Calculated properties

W$_{2}$IrCu [Pmm2]
functional: PW91
electronic DOS in a window of about ±0.2 eV centered on the Fermi energy: 0.663 states/eV per atom
average Fermi velocity: 3.989 10⁵ m/s

Tl$_{2}$TiF$_{6}$ [P$\bar{3}$m1], on the lattice of Cs2TiF6
functional: GGA-PBE
computed min. direct gap: 4.386 eV

CdSb [Pbca], +1.5% biaxial strain in the (001) plane
functional: DFT-LDA
lattice parameter a: 6.484 angstrom
unit-cell parameter b: 8.280 angstrom
c-axis length: 8.357 angstrom
D$_{calc}$: 6.934 g/cc
mean nearest-neighbour (NN) spacing: 2.789 angstrom
d$_{min}$(Cd–first shell): 2.789 angstrom
experiment: CdSb (Pbca): a = 6.471, b = 8.253, c = 8.526 Å (diffraction, on the paper's own axes); unstrained CdSb (Pbca): density 6.92 g/cm³ (300 K)

NaCl-type BaO
functional: r²SCAN
D$_{calc}$: 5.890 g/cc
mean nearest-neighbour (NN) spacing: 2.785 angstrom
lattice parameter a: 5.571 angstrom
mean bond length between the O site and its 6 nearest neighbours: 2.785 angstrom
experiment: density 5.992 g/cm³ (rock salt, 298 K, X-ray density), a = 5.52 Å (powder, X-ray diffraction)

TbAu₂In [Fm-3m]
functional: SevenNet-l3i5 (machine-learned potential)
formation energy: -0.72 eV per atom

MoReSe$_{4}$ [P$\bar{6}$m2], at 2 GPa
functional: revPBE
electronic DOS in a window of about ±0.2 eV centered on the Fermi energy: 0.504 states/eV per atom

Ta$_{2}$Si$_{3}$C$_{3}$Sn$_{2}$ [R3m]
functional: TPSS
computed bandgap: 0.00 eV

CoNiSi$_{4}$ [C2/m]
functional: GGA-PBEsol
volume per atom: 12.6 Å3/atom

Ga$_{3}$Al$_{2}$As$_{3}$Sb$_{2}$ [I$\bar{4}$m2], at 1.5 GPa
functional: CHGNet 0.3.0+D3(BJ) (machine-learned potential)
remark: without LO-TO splitting
ω$_{max}$(Γ): 293 cm^-1

Cd$_{2}$Zr$_{2}$P$_{3}$Cl$_{3}$ [C2/m]
functional: HSE
computed bandgap: 1.48 eV

HfTiCu$_{2}$Ge$_{2}$ [I4mm]
functional: GGA-PBE
electronic DOS in a window of about ±0.4 eV centered on the Fermi energy: 0.381 states/eV per atom

ordered In$_{0.5}$Ga$_{0.5}$As [P3m1], +0.8% biaxial strain in the (0001) plane
functional: r²SCAN
lattice parameter a: 4.184 angstrom
c-axis length: 13.68 angstrom
D$_{calc}$: 5.354 g/cc
mean nearest-neighbour (NN) spacing: 2.526 angstrom
d$_{min}$(In–first shell): 2.601 angstrom
maximum first-shell bond length around indium: 2.650 angstrom